crystal  space group  system  experimental value  functional  remark  net magnetic moment μ [μ_B/atom]
Heusler Ag2GdIn  -  -  -  HSE  -  1.81
Hg2CuTi-type CoGeMn2  -  +1.2% strain applied along the [110] axis  unstrained CoGeMn2 (F-43m): saturation moment per atom 0.7475 μB (polycrystal, 5 K, SQUID)  GGA-PBEsol  doubtful  0.75
Ag2CrPt9  P4/mmm  -  -  PBEsol+SOC  -  0.22
Mo4Rh8Co3Ni  Cm  +2% biaxial strain in the (010) plane  -  r²SCAN  -  0.28
Fe2Ni3Pt2  Cmmm  -  -  BEEF-vdW  -  1.14
O (oxygen)  R-3m  external pressure of 1.5 GPa  -  DFT-LDA  -  0.98
Co2O4PdSi  Fmm2  ε_biax = -1.5% in the (001) plane  -  r²SCAN  -  0.75
HgMnNi6  P4/mmm  -  -  N12  -  0.67